Simulation summary

| Compound | Symmetry | Case | Functional | Remark | Highest Γ-point phonon frequency [cm^-1] | experiment |
|---|---|---|---|---|---|---|
| ordered WTe0.5Se1.5 | - | nanosheet | PBE | without LO-TO splitting | 287 | - |
| SSe3SnTi | - | nanosheet | PBE | without LO-TO splitting | 332 | - |
| InAlBN3 | P3m1 | - | MACE-MPA-0 (machine-learned potential) | without LO-TO splitting | 1074 | - |
| In2Ga2P3Sb | Pm | - | SevenNet-0 (machine-learned potential) | without LO-TO splitting | 323 | - |
| bismuth telluride (Bi2Te3) | - | nanosheet | CHGNet 0.3.0 (machine-learned potential) | without LO-TO splitting | 95 | - |
| AlW | No. 187 | - | EAM (force field) | doubtful: it relaxed to a cell whose proportions differ from the given one's by over 8%; without LO-TO splitting | 263 | - |
| ordered InP0.5As0.5 | No. 115 | under biaxial strain of +0.75% in the (001) plane | GFN1-xTB (tight binding) | without LO-TO splitting | 325 | - |
| AsGa2BN4 | Pm | - | PBE | without LO-TO splitting | 1139 | - |
| ordered In0.5Sc0.5N | No. 115 | - | PET-OMAD-S (machine-learned potential) | without LO-TO splitting | 585 | - |
| potassium iodide (KI) | - | nanosheet, keeping the TlI lattice | MACE-MPA-0 (machine-learned potential) | without LO-TO splitting | 100 | - |
| sphalerite (zinc sulfide) | - | - | PBE | without LO-TO splitting | 267 | highest zone-centre phonon 277.5 cm⁻¹ (16 K, Raman scattering) |
| sulfur (S) | No. 152 | under biaxial strain of +0.8% in the (11-20) plane | PBE+D3(BJ) | without LO-TO splitting | 463 | unstrained S (Fddd): highest zone-centre phonon 476.8 cm⁻¹ (vibrational spectroscopy below 20 K) |
| Ag2KPS4 | No. 121 | under biaxial strain of +1% in the (100) plane | PBEsol | without LO-TO splitting | 513 | - |
| cubic aluminum arsenide | - | under biaxial strain of -3% in the (001) plane | GFN1-xTB (tight binding) | without LO-TO splitting | 358 | unstrained AlAs (zinc blende, F-43m): highest zone-centre phonon 363 cm⁻¹ (Raman) |
| inverse perovskite InNSc3 | - | - | PBE | without LO-TO splitting | 461 | - |
| AlIn2N3 | No. 156 | - | r²SCAN | without LO-TO splitting | 788 | - |